Computed values

[revPBE+D3] hcp Mg in P63/mmc: atomic volume = 21 Å³/atom [experimental value: volume = 23.24 Å³/atom (diffraction)]